At the PBEsol level, rhombohedral AlInSc2N4 (R-3m, No. 166) (uniaxial strain ε = +2% along [0001]) shows an atomic volume of 11.0 Å^3/atom.
At the PET-MAD-S 1.6 (machine-learned potential) level, hawleyite (CdS) (under 4 GPa pressure) shows an atomic volume of 23.9 Å^3/atom. As measured, CdS (F-43m) at ambient pressure has a volume of 24.81 Å³/atom (diffraction).
According to PBE+D3(BJ), monoclinic Sn3GeSe8 (P2/m, No. 10) (uniaxial strain ε = -1% along [100]) has an atomic volume of 24.6 Å^3/atom.
At the PBEsol level, tetragonal CuAuY2Sb4 (P-4m2, No. 115) ((001)-plane biaxial strain: +3%) shows an atomic volume of 23.2 Å^3/atom.
At the PET-OMat-S (machine-learned potential) level, CsHgMoS4 (F-43m) shows an atomic volume of 51.9 Å^3/atom.
According to PET-OMat-S (machine-learned potential), PdPtTe2 (Pmmm) (-1.5% uniaxial strain along [001]) has an atomic volume of 27.5 Å^3/atom.
At the r2SCAN+rVV10 level, As3Ga3N4Sb2 (P3m1) (at 3 GPa) shows an atomic volume of 16.2 Å^3/atom.
At the PBEsol level, orthorhombic W2MoO9 (Cmmm, No. 65) shows an atomic volume of 14.9 Å^3/atom.
At the PBEsol level, t-ZrO2 (under 1.5 GPa pressure) shows an atomic volume of 11.0 Å^3/atom. Experiment gives ZrO2 (P42/nmc) at ambient pressure a volume of 11.16 Å³/atom (diffraction).
At the LDA level, tetragonal VAg4O4 (I-4, No. 82) shows an atomic volume of 13.9 Å^3/atom.
At the LDA level, 4H-SiC (P63mc) shows an atomic volume of 10.2 Å^3/atom. As measured, SiC (R3m) has a volume of 10.36 Å³/atom (diffraction).
At the SCAN level, cubic Pt2ZrLi (Fm-3m, No. 225) (under 6 GPa pressure) shows an atomic volume of 15.3 Å^3/atom.